First-principles data

formula; space group; functional; remark; result; experiment
RuZr₆Te₂; P6̄2m, No. 189; r2SCAN; metallic, and in good metals electrons carry most of the heat; "κe (Wiedemann–Franz, 300 K) 12 W/mK; ratio of bulk to shear moduli (K/G) 2.00; longitudinal wave velocity 5.13 km s⁻¹; vt 2.81 km s⁻¹; mean acoustic wave velocity 3.13 km s⁻¹; Debye temperature 334 K; minimum lattice thermal conductivity 0.77 W/mK"; -
Al₂Ru₃La₅; I2₁3, No. 199; r2SCAN; metallic, and in good metals electrons carry most of the heat; "κe (Wiedemann–Franz, 300 K) 3.7 W/mK; ratio of bulk to shear moduli (K/G) 3.07; longitudinal wave velocity 3.83 km s⁻¹; vt 1.82 km s⁻¹; mean acoustic wave velocity 2.05 km s⁻¹; Debye temperature 210 K; minimum lattice thermal conductivity 0.49 W/mK"; -
Pt2CuZn; Cmmm; r2SCAN; metallic, and in good metals electrons carry most of the heat; "κe (Wiedemann–Franz, 300 K) 180 W/mK; ratio of bulk to shear moduli (K/G) 3.08; longitudinal wave velocity 4.35 km s⁻¹; vt 2.07 km s⁻¹; mean acoustic wave velocity 2.33 km s⁻¹; Debye temperature 289 K; minimum lattice thermal conductivity 0.82 W/mK"; -
NaCl-type ScO; -; r2SCAN; metallic, and in good metals electrons carry most of the heat; "electronic thermal conductivity at 300 K from the Wiedemann–Franz law (PBEsol) 31 W/mK; ratio of bulk to shear moduli (K/G) 1.76; longitudinal wave velocity 8.57 km s⁻¹; vt 4.87 km s⁻¹; mean acoustic wave velocity 5.41 km s⁻¹; Debye temperature 725 K; minimum lattice thermal conductivity 2.1 W/mK"; -
CaRu2Zn2B; P4/mmm; r2SCAN; metallic, and in good metals electrons carry most of the heat; "κe (Wiedemann–Franz, 300 K) 14 W/mK; ratio of bulk to shear moduli (K/G) 2.27; longitudinal wave velocity 5.33 km s⁻¹; vt 2.81 km s⁻¹; mean acoustic wave velocity 3.14 km s⁻¹; Debye temperature 373 K; minimum lattice thermal conductivity 0.97 W/mK"; -
TmBi; Fm-3m; r2SCAN+rVV10; metallic, and in good metals electrons carry most of the heat; "electronic thermal conductivity at 300 K from the Wiedemann–Franz law (r2SCAN) 28 W/mK; ratio of bulk to shear moduli (K/G) 1.57; longitudinal wave velocity 3.34 km s⁻¹; vt 1.96 km s⁻¹; mean acoustic wave velocity 2.18 km s⁻¹; Debye temperature 209 K; minimum lattice thermal conductivity 0.42 W/mK"; -
Al₄MgCa; F4̄3m, No. 216; r2SCAN; metallic, and in good metals electrons carry most of the heat; "κe (Wiedemann–Franz, 300 K) 63 W/mK; ratio of bulk to shear moduli (K/G) 2.46; longitudinal wave velocity 6.39 km s⁻¹; vt 3.28 km s⁻¹; mean acoustic wave velocity 3.67 km s⁻¹; Debye temperature 403 K; minimum lattice thermal conductivity 0.98 W/mK"; -
SmPtGe; Pnma; r2SCAN; metallic, and in good metals electrons carry most of the heat; "κe (Wiedemann–Franz, 300 K) 14 W/mK; ratio of bulk to shear moduli (K/G) 2.16; longitudinal wave velocity 4.16 km s⁻¹; vt 2.23 km s⁻¹; mean acoustic wave velocity 2.49 km s⁻¹; Debye temperature 272 K; minimum lattice thermal conductivity 0.65 W/mK"; -
Sc₃GeSe₂; Immm, No. 71; r2SCAN; metallic, and in good metals electrons carry most of the heat; "κe (Wiedemann–Franz, 300 K) 37 W/mK; ratio of bulk to shear moduli (K/G) 1.47; longitudinal wave velocity 5.71 km s⁻¹; vt 3.41 km s⁻¹; mean acoustic wave velocity 3.78 km s⁻¹; Debye temperature 410 K; minimum lattice thermal conductivity 0.93 W/mK"; -
SnTa₅; Cmmm, No. 65; r2SCAN; metallic, and in good metals electrons carry most of the heat; "κe (Wiedemann–Franz, 300 K) 19 W/mK; ratio of bulk to shear moduli (K/G) 2.60; longitudinal wave velocity 4.36 km s⁻¹; vt 2.20 km s⁻¹; mean acoustic wave velocity 2.47 km s⁻¹; Debye temperature 278 K; minimum lattice thermal conductivity 0.70 W/mK"; -
α-IrV; Cmmm, No. 65; r2SCAN; metallic, and in good metals electrons carry most of the heat; "κe (Wiedemann–Franz, 300 K) 41 W/mK; ratio of bulk to shear moduli (K/G) 2.12; longitudinal wave velocity 5.54 km s⁻¹; vt 2.98 km s⁻¹; mean acoustic wave velocity 3.33 km s⁻¹; Debye temperature 415 K; minimum lattice thermal conductivity 1.1 W/mK"; -
α-Zr; -; r2SCAN; metallic, and in good metals electrons carry most of the heat; "κe (Wiedemann–Franz, 300 K) 17 W/mK; ratio of bulk to shear moduli (K/G) 2.32; longitudinal wave velocity 4.83 km s⁻¹; vt 2.53 km s⁻¹; mean acoustic wave velocity 2.83 km s⁻¹; Debye temperature 294 K; minimum lattice thermal conductivity 0.67 W/mK"; longitudinal speed of sound = 4.65 km/s (hexagonal, 298 K), transverse speed of sound = 2250 m/s (hexagonal, 298 K), mean speed of sound = 2.692 km/s (polycrystal, 298 K, Debye average of ultrasonic velocities), Debye temperature = 291 K (compiled low-temperature limit)
Sc3Ni2Cu; P4/mmm; r2SCAN; metallic, and in good metals electrons carry most of the heat; "κe (Wiedemann–Franz, 300 K) 55 W/mK; ratio of bulk to shear moduli (K/G) 2.46; longitudinal wave velocity 5.56 km s⁻¹; vt 2.85 km s⁻¹; mean acoustic wave velocity 3.20 km s⁻¹; Debye temperature 378 K; minimum lattice thermal conductivity 0.99 W/mK"; -
AgLaCaSi₃; Fmmm, No. 69; r2SCAN; metallic, and in good metals electrons carry most of the heat; "κe (Wiedemann–Franz, 300 K) 12 W/mK; ratio of bulk to shear moduli (K/G) 1.56; longitudinal wave velocity 5.58 km s⁻¹; vt 3.28 km s⁻¹; mean acoustic wave velocity 3.64 km s⁻¹; Debye temperature 386 K; minimum lattice thermal conductivity 0.86 W/mK"; -
Pd₃La₇; P6₃mc, No. 186; r2SCAN; metallic, and in good metals electrons carry most of the heat; "κe (Wiedemann–Franz, 300 K) 2.4 W/mK; ratio of bulk to shear moduli (K/G) 3.98; longitudinal wave velocity 2.87 km s⁻¹; vt 1.24 km s⁻¹; mean acoustic wave velocity 1.40 km s⁻¹; Debye temperature 133 K; minimum lattice thermal conductivity 0.30 W/mK"; Debye temperature = 159 K (hexagonal Th7Fe3-type, calorimetric, heat capacity)
CuRuZrSc; F4̄3m, No. 216; r2SCAN; metallic, and in good metals electrons carry most of the heat; "κe (Wiedemann–Franz, 300 K) 38 W/mK; ratio of bulk to shear moduli (K/G) 3.00; longitudinal wave velocity 5.28 km s⁻¹; vt 2.54 km s⁻¹; mean acoustic wave velocity 2.85 km s⁻¹; Debye temperature 330 K; minimum lattice thermal conductivity 0.87 W/mK"; -
φ-In₂Ag; -; r2SCAN; metallic, and in good metals electrons carry most of the heat; "κe (Wiedemann–Franz, 300 K) 56 W/mK; ratio of bulk to shear moduli (K/G) 3.97; longitudinal wave velocity 3.12 km s⁻¹; vt 1.36 km s⁻¹; mean acoustic wave velocity 1.53 km s⁻¹; Debye temperature 162 K; minimum lattice thermal conductivity 0.41 W/mK"; -
D0a Cu₃Ti; -; r2SCAN; metallic, and in good metals electrons carry most of the heat; "κe (Wiedemann–Franz, 300 K) 26 W/mK; ratio of bulk to shear moduli (K/G) 2.74; longitudinal wave velocity 5.48 km s⁻¹; vt 2.72 km s⁻¹; mean acoustic wave velocity 3.05 km s⁻¹; Debye temperature 390 K; minimum lattice thermal conductivity 1.1 W/mK"; -
PdCu7; Fm-3m; r2SCAN; metallic, and in good metals electrons carry most of the heat; "κe (Wiedemann–Franz, 300 K) 300 W/mK; ratio of bulk to shear moduli (K/G) 2.72; longitudinal wave velocity 5.08 km s⁻¹; vt 2.53 km s⁻¹; mean acoustic wave velocity 2.83 km s⁻¹; Debye temperature 369 K; minimum lattice thermal conductivity 1.1 W/mK"; -
Al₂Au₂Y; I4/mmm, No. 139; r2SCAN; metallic, and in good metals electrons carry most of the heat; "κe (Wiedemann–Franz, 300 K) 46 W/mK; ratio of bulk to shear moduli (K/G) 3.33; longitudinal wave velocity 4.17 km s⁻¹; vt 1.93 km s⁻¹; mean acoustic wave velocity 2.18 km s⁻¹; Debye temperature 240 K; minimum lattice thermal conductivity 0.61 W/mK"; -
Nb₃SiC; Cmcm, No. 63; r2SCAN; metallic, and in good metals electrons carry most of the heat; "κe (Wiedemann–Franz, 300 K) 19 W/mK; ratio of bulk to shear moduli (K/G) 1.86; longitudinal wave velocity 7.34 km s⁻¹; vt 4.11 km s⁻¹; mean acoustic wave velocity 4.58 km s⁻¹; Debye temperature 560 K; minimum lattice thermal conductivity 1.5 W/mK"; -
Al₂NiTb; Cmcm, No. 63; r2SCAN; metallic, and in good metals electrons carry most of the heat; "κe (Wiedemann–Franz, 300 K) 33 W/mK; ratio of bulk to shear moduli (K/G) 1.57; longitudinal wave velocity 5.32 km s⁻¹; vt 3.12 km s⁻¹; mean acoustic wave velocity 3.46 km s⁻¹; Debye temperature 395 K; minimum lattice thermal conductivity 0.94 W/mK"; -
VTi₃C₂As₂; P3m1, No. 156; r2SCAN; metallic, and in good metals electrons carry most of the heat; "κe (Wiedemann–Franz, 300 K) 11 W/mK; ratio of bulk to shear moduli (K/G) 2.18; longitudinal wave velocity 7.16 km s⁻¹; vt 3.82 km s⁻¹; mean acoustic wave velocity 4.27 km s⁻¹; Debye temperature 542 K; minimum lattice thermal conductivity 1.5 W/mK"; -
InAuCuZr; F4̄3m, No. 216; r2SCAN; metallic, and in good metals electrons carry most of the heat; "κe (Wiedemann–Franz, 300 K) 25 W/mK; ratio of bulk to shear moduli (K/G) 3.91; longitudinal wave velocity 4.09 km s⁻¹; vt 1.79 km s⁻¹; mean acoustic wave velocity 2.02 km s⁻¹; Debye temperature 229 K; minimum lattice thermal conductivity 0.62 W/mK"; -